compound; space group; case; method; remark; result; observed
Mn2La2CGe2; C2/m, No. 12; -; PET-OMat-S (machine-learned potential); -; energy of formation -0.54 eV/atom; -
β-KrF2; -; at 8 GPa; DFT-LDA; -; calculated band gap 2.56 eV; -
PbCd2Se2Te; P3m1, No. 156; -; HSE06 hybrid DFT; -; calculated band gap 1.42 eV; -
Ni3Pt2Co2; Cm, No. 8; -; GGA-PBEsol; -; "density of states within about 0.2 eV of the Fermi level 1.088 states/eV per atom; spin polarisation near the Fermi level -67.18 %; largest spin moment on one atom 1.849 μB"; -
In2CoSc3; P4/mmm, No. 123; -; WC; -; net moment 0.02 μB/atom; -
In2AgF7; R-3m, No. 166; -0.75% uniaxial strain along [0001]; HSE06 hybrid DFT; -; "lattice constant a 3.833 Å; lattice constant c 31.89 Å; density 5.776 g/cm³; mean distance to the nearest neighbour 2.182 Å; shortest distance from Ag to its first shell of neighbours 2.521 Å; longest distance from Ag to its first shell of neighbours 2.780 Å"; -
Co4Ir2V3Ta; Pmn21, No. 31; -; r2SCAN meta-GGA; -; volume 12.5 Å³/atom; -
AlGa2Sb3; Cm, No. 8; -; GGA-PBEsol; doubtful: the gap is so narrow that the bands may be inverted; mean electron mass 0.02 m_e; -
C6N4; P-43m, No. 215; -; HSE06+D3; -; calculated smallest direct gap 5.259 eV; -
InCsSe2; C2/c, No. 15; -; GGA-PBEsol; -; calculated band gap 1.93 eV; InCsSe2 (phase not stated): band gap = 2.81 eV
HfRu2TiN2; Pm; -; r2SCAN meta-GGA; -; mean distance from the Ru site to its 3 nearest neighbours 2.109 Å; -
Pt4NbSe8Te2; P3m1, No. 156; +2.4% biaxial strain in the (0001) plane; r2SCAN meta-GGA; -; density of states within about 0.4 eV of the Fermi level 0.341 states/eV per atom; -
Na2InNiF8; P2/m; -; r2SCAN+rVV10; -; net moment 0.08 μB/atom; -
NaAlO2; P63/mmc; -; r2SCAN meta-GGA; -; mean electron mass 0.41 m_e; -
MoP2; C2/m, No. 12; -; MS1; -; energy of formation -0.43 eV/atom; -
Cr2VTiN4; Pmmm, No. 47; -; DFT-LDA; -; calculated band gap 0.00 eV; -
Rh3CaGe2; P6/mmm, No. 191; -; MS1; -; energy of formation -0.80 eV/atom; -
Ca2Pt2Al; Immm; -; DFT-LDA; doubtful: it includes the strain energy of another functional's geometry; energy of formation -1.00 eV/atom; -
gamma-AlTi; P4/mmm, No. 123; -; SG4; -; bulk modulus 120 GPa; AlTi (γ, P4/mmm): bulk modulus = 110 GPa (298 K)
RuBaF6; R-3m, No. 166; -; HSE06 hybrid DFT; -; largest spin moment on one atom 1.678 μB; -
Ti3HfBa6O14; Amm2, No. 38; -; HSE06 hybrid DFT; -; calculated smallest direct gap 3.420 eV; -
MoSi2; Cmcm, No. 63; -; GGA-PBEsol; -; energy of formation -0.34 eV/atom; MoSi2 (I4/mmm): formation enthalpy = -132 kJ/mol (298 K, Knudsen effusion)
MgCd2Zn4Te7; R3m; at 1 GPa; GGA-PBEsol; -; calculated band gap 0.89 eV; -
BaLa2Hg4; Immm; -; r2SCAN meta-GGA; -; "density 9.354 g/cm³; mean distance to the nearest neighbour 3.175 Å; lattice constant a 3.976 Å; lattice constant b 5.080 Å; mean distance from the La site to its 7 nearest neighbours 3.300 Å"; -
PtCo4Ti; F-43m, No. 216; -; EAM (force field); -; lowest optical phonon at the zone centre (negative if imaginary) 39.09 cm⁻¹; -
VTa3C2P2; P-3m1, No. 164; -; MS-PBEl; -; density of states within about 0.4 eV of the Fermi level 0.354 states/eV per atom; -
C12Br8N4S2; C2/m, No. 12; -; HSE06+D3(BJ); -; calculated band gap 0.00 eV; -
VNb15; Cmmm, No. 65; +2.25% shear strain between [001] and [100]; r2SCAN meta-GGA; doubtful; energy relative to the unstrained cell 0.511 meV/atom; -
TiC; P63/mmc, No. 194; -; rMS-RPBEl; -; "density of states within about 0.2 eV of the Fermi level 0.250 states/eV per atom; mean Fermi velocity 4.425 10⁵ m/s"; -
alpha-Ga4GeO8; C2/m, No. 12; -; MACE-MPA-0 (machine-learned potential); -; volume 11.3 Å³/atom; volume = 10.84 Å³/atom (diffraction)
SrBaSbI; R3m, No. 160; -; rev-vdW-DF2; -; "elastic constant C33 32.69 GPa; elastic constant C44 16.05 GPa; Poisson's ratio (Hill average) 0.251; longitudinal speed of sound in a polycrystal 3.051 km/s; transverse speed of sound in a polycrystal 1.760 km/s; elastic Debye temperature 165.9 K"; -
Al6Si5; R-3c, No. 167; -1% uniaxial strain along [0001]; QSGW; -; calculated smallest direct gap 1.415 eV; -